formula; space group; system; measured; theory; remark; ionization potential [eV]
B2AlN3; I-4m2; (100) surface, 6.8 Å film; -; DFT (PBE); -; 5.4
(11-20) ordered In₀.₇₅Al₀.₂₅P surface; P3m1, No. 156; 6.1 Å slab; -; RPBE; -; 5.3
(0 0 1) rocksalt aluminum nitride surface; -; 8.1 Å slab; AlN (P63mc): ionisation energy = 9.5 eV (air-exposed epitaxial film, unchanged after sputter and anneal, synchrotron ARUPS); r2SCAN meta-GGA; -; 5.0
α-mercuric iodide; P4₂/nmc, No. 137; atomically thin sheet, 5L; -; DFT-LDA; -; 6.2
(1 1 1) vacancy-ordered double perovskite rubidium hexabromostannate surface; -; 12.3 Å slab; -; DFT (PBEsol); -; 6.3
AuBr; P42/ncm; sheet, 2 layers; -; MS2; -; 5.3
(1 1 0) chalcopyrite copper indium diselenide surface; I-42d, No. 122; 8.3 Å slab; CuInSe2 (I-42d): ionisation energy = 5.65 eV (single crystal, (011) face, photoelectron spectroscopy); DFT (PBEsol); -; 5.1
In2TeSe; Cm; sheet, 2 layers; -; r2SCAN+D3(BJ); doubtful; 5.4
(0001) epsilon-lutetium sulfide surface; -; 6.0 Å slab; -; DFT (PBEsol); -; 4.7
(1 0 1) Br₂Cs₂I₄Sn surface; I4/mmm, No. 139; 6.8 Å slab; -; DFT (PBE); -; 5.7
(0 1 0) Ge₂N₂O surface; Cmc2₁, No. 36; 8.8 Å slab; -; PBE+D3(BJ); -; 6.6
(0 0 1) Mg₂O₃Zn surface; Immm, No. 71; 9.1 Å slab; -; DFT (PBE); -; 4.4